DFT results

Compound	Space group	System	experiment	Theory	Volume per atom [Å³ per atom]
CaSb2SnO6	R3	-	-	DFT (PBEsol)	15.7
cesium tellurate	I4/mmm, #139	-	-	r2SCAN+D3(BJ)	17.9
Al6GaSb4As3	R3m, #160	-	-	SevenNet-0 (machine-learned potential)	27.1
SrSe2	I4/mmm, #139	-	-	r2SCAN meta-GGA	30.0
lutetium(III) sulfide	Pnma, #62	-	-	r2SCAN+D3(BJ)	20.0
Cu2SiS3	Cmc21, #36	-	-	vdW-DF	19.3
Ir4YSc	F-43m, #216	-	-	DFT (PBEsol)	17.0
MgCd3Zn3S7	R3m	-	-	r2SCAN meta-GGA	22.4
ordered Hg0.25Cd0.75O	Pmmm, #47	-	-	PET-OMat-S (machine-learned potential)	14.0
ordered Ga0.5Al0.5Te0.5S0.5	P3m1, #156	-	-	PET-OMAD-S+D3(BJ) (machine-learned potential)	23.9
HfVSi2C4	P3m1	-	-	DFT (PBEsol)	11.8
Al3B2As5	R3m, #160	-	-	MS0	19.3
TaSi	Pnma, #62	-	-	MACE-MPA-0 (machine-learned potential)	15.1
Li6SrF8	R-3, #148	-	-	PET-MAD-S 1.6 (machine-learned potential)	10.5
RuAl	P4/mmm, #123	-	RuAl (Pm-3m): volume = 13.39 Å³/atom (diffraction)	r2SCAN meta-GGA	13.3
AlSCl	P3m1, #156	uniaxial strain ∥ [1-100]: +1%	-	rVV10	23.6